First-principles data

| Crystal | Space group | System | Functional | Remark | Result | measured |
|---|---|---|---|---|---|---|
| Pt₅Si₄ | P2₁/m | - | LDA | - | atomic volume 14.8 Å3/atom | - |
| BiMg₃Al₅Te₉ | Pm | - | r2SCAN+rVV10 | - | shear modulus 17 GPa; Young's modulus of elasticity 42 GPa | - |
| K2LiCuTe2 | P-4m2 | (100) surface, atoms: as cut | HSE06, as a correction to r2SCAN+rVV10 | from the mean of two faces 0.7 eV apart | HSE06-calculated ionization energy (IE) 4.25 eV; depth of the HSE06 conduction band minimum below the vacuum level 1.89 eV | - |
| SiC | P42/mnm | - | HSE06 | - | atomic volume 10.7 Å3/atom | SiC (51-layer polytype, R3m): volume 10.34 Å³/atom (diffraction) |
| Zr₃Tl₂C₂(0001) | R3̄m | - | r2SCAN | - | adsorption energy of intact H₂O (r²SCAN) -0.21 eV | - |
| Li6Mo2Te3Se4 | P312 | - | HSE06 | - | calculated energy band gap 0.96 eV | - |
| ThCuAu₈ | Cmcm | - | r2SCAN | - | atomic volume 18.5 Å3/atom | - |
| SrLuScGa₂OS₆ | P312 | - | DD-RSH-CAM with spin-orbit coupling | - | calculated bandgap difference (lowest direct − fundamental, DD-RSH-CAM) 0.35 eV | - |